Simulation summary

Crystal	Symmetry	Theory	Mean atomic volume [Å^3/atom]	observed
Ti3VMo4Pd4	I4mm	GGA-PBEsol	15	-
monoclinic Ba7PbSi4O16	Pm	MACE-MPA-0 (machine-learned potential)	17	-
PdAl	P213	MACE-MPA-0 (machine-learned potential)	15	-
ScZrSe3	P-6c2	HISS	24	-
ilmenite-type NaMnCl3	-	SevenNet-0 (machine-learned potential)	24	volume = 23.36 Å³/atom (diffraction)
CaY2Te3	P-3m1	r²SCAN	30	-
orthorhombic LaYNiCu	Amm2	r²SCAN	22	-
PtTiAl3	P3m1	r²SCAN	17	-